Calculated properties

Formula; Space group; Case; Functional; Remark; Result; measured
ordered MgSe0.125Te0.875; Fmm2; (100) in-plane biaxial strain of +1.5%, no out-of-plane cell relaxation; HSE06; -; "mean distance to the nearest neighbour 2.754 Å; shortest distance from Se to its first shell of neighbours 2.636 Å; longest distance from Se to its first shell of neighbours 2.638 Å"; -
Y2TiAu6; P6/mmm; -; PBEsol+DMFT; -; "largest lasting moment of a d shell in the paramagnet 0.587 μB; largest instantaneous moment of a d shell 1.768 μB; mass enhancement of the quasiparticles 1.200"; -
fcc Ir; -; (110) in-plane biaxial strain of +3%, no out-of-plane cell relaxation; rMS-RPBEl; -; calculated band gap 0.0 eV; unstrained Ir (fcc, Fm-3m): band gap 0 eV (a metal, no gap)
Pb2CGe; R3m; -; AM05; -; "density of states within about 0.2 eV of the Fermi level 0.243 states/eV per atom; mean Fermi velocity 5.575 10⁵ m/s"; -
SrNbB4; P6/mmm; -; PET-OMat-S (machine-learned potential); -; lowest optical phonon at the zone centre (negative if imaginary) 151.8 cm⁻¹; -
RaCr2Bi2; I4/mmm; -; HSE06; -; net moment 0.0 μB per atom; -
LiNbS2; P-6m2; -; r2SCAN; -; volume 16 Å³ per atom; LiNbS2 (P63/mmc): volume 15.49 Å³/atom (diffraction)
YRu2Cd3; P6/mmm; at 5 GPa; r2SCAN+D3(BJ); -; volume 19 Å³ per atom; -
ordered Rb1.5KLi0.5Bi; R-3m; -; PBEsol; -; energy of formation -0.4 eV per atom; -
CrTa2CN2; I4/mmm; -; r2SCAN; doubtful; volume 11 Å³ per atom; -
Mg5NiIn; P4/mmm; -0.75% biaxial strain parallel to (001); N12; doubtful; energy relative to the unstrained cell 0.434 meV/atom; -
MgTiF6; Fm-3m; -; r2SCAN; -; "lattice constant a 7.677 Å; density 2.733 g/cm³; mean distance to the nearest neighbour 1.883 Å"; -
Sc4GaC2Bi; P-6m2; -; HSE06; -; calculated band gap 0.0 eV; -
Ag2AuSn; P3m1; -; LDA; doubtful; mean Fermi velocity 10.81 10⁵ m/s; -
Cd5BeS3Te3; Cm; -; MACE-MPA-0 (machine-learned potential); -; bulk modulus 42 GPa; -
AuBi3O6; P2/m; -; WC; -; elastic Debye temperature 243.4 K; -
Hf2MnCo3; R-3m; -; WC; -; calculated band gap 0.0 eV; -
Mn8Cr; I4/mmm; -; PBEsol; -; "density 8.587 g/cm³; mean distance to the nearest neighbour 2.380 Å; lattice constant a 8.297 Å; lattice constant c 2.761 Å; mean distance from the Mn site to its first shell of neighbours 2.495 Å"; -
TlAuSe; Cmcm; -; LDA; -; energy of formation -0.1 eV per atom; -
ordered WS1.5Te0.25Se0.25; P1; -; TM; doubtful: it includes the strain energy of another functional's geometry; energy of formation -0.8 eV per atom; -
SbN9; R-3; -; r2SCAN+D3(BJ); -; mean electron mass 1.26 electron masses; -
CsSrCaO6Br; R3; in the unit cell of CsSrCaO6I; HSE06; -; calculated smallest direct gap 3.234 eV; -
Ni3In2; P-3m1; -; MS0; -; calculated band gap 0.0 eV; -
Sn6Ge5C; P3m1; -; PET-MAD-S 1.6 (machine-learned potential); -; bulk modulus 51 GPa; -